Within PBE, TaMoSSe3 (space group P3m1) (+0.5% biaxial strain in the (0001) plane) is found to have a N(E) within ~0.2 eV of E_F of 0.440 states/eV per atom.
ZnTe (space group F-43m) (+2.4% biaxial strain in the (001) plane) was studied in LDA (remark: without LO-TO splitting), where its top zone-centre optical mode equals 187 cm-1. Measurements on unstrained ZnTe (zinc blende, F-43m) find a highest zone-centre phonon of 177 cm⁻¹ (single crystal, 300 K, off-resonance Raman).
TaHfSiGe (space group Pm, no. 6) was studied in PBEsol, where its atomic volume equals 16.3 Å3/atom.
Within LDA, AlAuMn2 (space group P4/mmm, no. 123) is found to have a N(E) within ~0.4 eV of E_F of 0.661 states/eV per atom and a maximum local spin moment of 3.089 Bohr magnetons.
Within PET-OMat-S (machine-learned potential), ZnHgSeTe (space group P3m1, no. 156) ((11-20) biaxial strain, ε_∥ = +3%, ε_⊥ = 0) is found to have a lowest zone-center optical phonon frequency (negative if imaginary) of 30.21 cm-1.
Within Stillinger-Weber (force field), Zn2HgS2Se (space group Cm) is found to have a bulk modulus K of 75 GPa.
MoCrO6 (space group P4mm, no. 99) was studied in SevenNet-l3i5 (machine-learned potential) (remark: doubtful: it relaxed to a cell whose proportions differ from the given one's by over 8%), where its lowest zone-center optical phonon frequency (negative if imaginary) equals -235.6 cm-1.
Within rigid-ion Morse (force field), SnGeSi2O8 (space group Pmmm, no. 47) (+1% biaxial strain parallel to (001)) is found to have an E_strain of 3.769 meV atom⁻¹ and an average in-plane stress (tensile positive) of 6.242 GPa.
Within PBEsol+D3(BJ), Ga6In2Se5S3 (space group P3m1, no. 156) (+1.6% [11-20] uniaxial strain) is found to have a computed E_g^dir of 0.545 eV.
VAlCaO5 (space group P3121, no. 152) was studied in r2SCAN, where its computed gap between occupied and unoccupied bands at the sampled k-points (may overestimate the band gap, reported as 0 below 0.1 eV) equals 2.84 eV.
W2MoSi6 (space group C222) (+1% biaxial strain in the (001) plane, other dimensions held) was studied in PET-OMAD-S+D3(BJ) (machine-learned potential), where its E_strain equals 4.157 meV atom⁻¹ and its average in-plane stress (tensile positive) equals 5.009 GPa.
Within r2SCAN, CuCd3 (space group Pm-3m) is found to have a bulk modulus K of 76 GPa.